DFT results

La2HfO5 (lanthanum hafnium oxide) [C2/c] / DFT (r2SCAN) / highest polar LO phonon frequency 630 1/cm
Cs2KSmCl6 (cesium potassium samarium chloride) [Fm-3m], electrons in the conduction band / hybrid DFT (HSE06) / thermoelectric power (TEP) at 600 K with doping of 1e+18 per cubic centimetre -744 μV/K / thermoelectric power (TEP) at 600 K with doping of 1e+19 per cubic centimetre -546 μV/K / thermoelectric power (TEP) at 600 K with doping of 1e+20 per cubic centimetre -349 μV/K / thermoelectric power (TEP) at 600 K with doping of 1e+21 per cubic centimetre -162 μV/K
CaY2S4 (calcium yttrium sulfide) [Pnma], electrons in the conduction band / r2SCAN with spin–orbit coupling / thermoelectric power (TEP) at 600 K with doping of 1e+18 per cubic centimetre -518 μV/K / thermoelectric power (TEP) at 600 K with doping of 1e+19 per cubic centimetre -322 μV/K / thermoelectric power (TEP) at 600 K with doping of 1e+20 per cubic centimetre -142 μV/K
Pr2NiO4 [I4/mmm] / r2SCAN+U and HSE06 / electronic dielectric constant 4.67 / ε_ion 33.1 / refraction index 2.16 / linear birefringence 0.100 / sub-gap reflectivity R 0.135 / clamped-ion polarisability 12.1 Å³ per formula unit
Ba6BiP3 (barium bismuth phosphide) [P21/m] / r2SCAN+rVV10 and r2SCAN / strongest IR peak position 184 1/cm / absolute infrared intensity of the most intense band 745 km/mol / combined IR intensity of all vibrational modes 4158 km/mol / highest polar LO phonon frequency 245 1/cm
InYTeSe [R3m] / r2SCAN+rVV10 and r2SCAN / electron Fröhlich parameter α_e 1.50 / electron polaron binding energy 30 meV / e⁻ polaron eff. mass 0.96 m₀ / Frohlich coupling strength for holes 0.814 / hole-polaron binding energy E_b 16 meV / effective mass of the hole polaron 0.26 m₀
Li3LaAs2 [P-3m1], at 600 K / DFT (r2SCAN) / lattice component of thermal conductivity (κ_l) 1.6 W/m·K / lattice contribution to thermal conductivity in the isotopically pure limit 1.6 W/m·K / lattice thermal conductivity at a crystallite size of 100 nm 1.4 W/m·K / lattice thermal diffusivity (D_lat) 0.78 mm²/s / isochoric volumetric heat capacity 2.09 MJ/(m³ K) / C_v-weighted anharmonic phonon linewidth as % of frequency 7.8
BaMgSnSb2 (barium magnesium tin antimonide) [Cmc21], calculated at 300 K / r2SCAN+rVV10 (remark: metallic, and in good metals electrons carry most of the heat; the lattice part leaves out scattering by electrons, so may be too high) / lattice thermal conductivity along the a axis 1.5 W/m·K / lattice thermal conductivity along [010] 1.2 W/m·K / c-axis lattice thermal conductivity 0.87 W/m·K
laurionite-type barium hydroxide iodide / r2SCAN+rVV10 / root mean square displacement (RMSD) of H along the crystallographic a axis at 298 K 0.227 angstrom / H rms displacement from equilibrium along b, ⟨u_b²⟩^(1/2), at 298 K 0.263 angstrom / root-mean-square displacement of hydrogen along the c axis at 298 K 0.210 angstrom / root mean square displacement (RMSD) of I along the crystallographic a axis at 298 K 0.137 angstrom / I rms displacement from equilibrium along b, ⟨u_b²⟩^(1/2), at 298 K 0.146 angstrom / root-mean-square displacement of iodine along the c axis at 298 K 0.149 angstrom
trithorium tetraphosphide [I-43d] / DFT (r2SCAN) / CBM shift per unit temperature at 300 K excluding lattice expansion 0.01 meV/K / zero-point renormalization of the conduction band minimum at fixed lattice parameters -4 meV / phonon-induced CBM shift at T = 300 K in a fixed cell -1 meV
FeBaTeO6 [P312] / r2SCAN+U and HSE06 (remark: signs depend on the cell's orientation) / piezoelectric stress coefficient e14 -0.09 C/m2 / piezoelectric stress coefficient e22 -0.52 C/m2
AgRhS2O8 [C2/m] / DFT (r2SCAN) / energy above the convex hull 0.0 meV/atom / cohesive energy 4.23 eV per atom / crystallographic density D_x 4.48 g/cm3
Ag3VTe4 [P-43m], at 300 K / r2SCAN+rVV10 / size of cubic forces relative to harmonic forces in per cent for classical thermal motion 22 / four-phonon share of heat-carrying phonon scattering in per cent 37 / wave-like tunneling share of κ_L in percent 3
paracostibite (cobalt sulfoantimonide), calculated at 300 K / DFT (r2SCAN) / median free path of the heat carriers 110 nm / κ-weighted median phonon speed 3.1 km s⁻¹ / τ_median of heat-conducting phonons 33 ps
SrAg2F4 (strontium silver fluoride) [C2/m] / DFT (r2SCAN) (remark: has imaginary modes) / frequency of the most unstable phonon mode -23 1/cm / highest phonon frequency ω_max 391 1/cm / maximum ω_LO(Γ) 391 1/cm
SrThBr6 (strontium thorium bromide) [Pmma] / r2SCAN+rVV10 / highest phonon frequency ω_max 188 1/cm / maximum ω_LO(Γ) 188 1/cm / phonon band centre 108 1/cm / Debye temperature Θ_D based on the mean phonon frequency ⟨ω⟩ 206 K / maximum phonon gap 0 1/cm / zero-point energy (ZPE) 20.0 meV/atom
digallium pentatelluride [C2/m], calculated at 300 K / r2SCAN+rVV10 / κ_L ∥ a (within one 100 nm grain) 0.47 W/m·K / lattice thermal conductivity along the b axis within a single 100 nm grain 4.4 W/m·K / lattice thermal conductivity along the c axis within a single 100 nm grain 0.71 W/m·K
NdCrS3 (neodymium chromium sulfide) [Pnma] / r2SCAN and PBEsol+U / strongest IR peak position 243 1/cm / absolute infrared intensity of the most intense band 483 km/mol / combined IR intensity of all vibrational modes 2233 km/mol / highest polar LO phonon frequency 380 1/cm
bismuth silicon oxide [I23] / DFT (r2SCAN) / second-order elastic constant C11 131 GPa / second-order elastic constant C12 31.0 GPa / second-order elastic constant C44 22.9 GPa; vs measured: C11 = 128 GPa (295 K), C12 = 29.4 GPa (sillenite), C44 = 24.7 GPa (cubic, single crystal, 298 K)
Rb2ZnCl4 [Pnma] / r2SCAN and r2SCAN+rVV10 / ε(0) 8.4
CuMn2P2O8 [P-1] / r2SCAN+U / atomic volume 11.8 Å³ per atom
ThK2TeO6 [Fm-3m] / DFT (r2SCAN) / per-axis rms displacement of K atoms from equilibrium at 0 K 0.058 angstrom / per-axis rms displacement of Th atoms from equilibrium at 0 K 0.025 angstrom / per-axis rms displacement of Te atoms from equilibrium at 0 K 0.027 angstrom / per-axis rms displacement of O atoms from equilibrium at 0 K 0.062 angstrom
ordered Sr0.5Ca0.5O [R-3m], calculated at 600 K / DFT (r2SCAN) / 50% thermal conductivity accumulation frequency at 100 nm grain size 104 1/cm / 90% thermal conductivity accumulation frequency at 100 nm grain size 287 1/cm
Y5Mo2O12 (yttrium molybdenum oxide) [Pmn21] / r2SCAN+U and HSE06 (remark: signs depend on the cell's orientation) / d15 0.2 pC/N / d24 0.2 pC/N / d31 1.2 pC/N / d32 -1.5 pC/N / d33 1.2 pC/N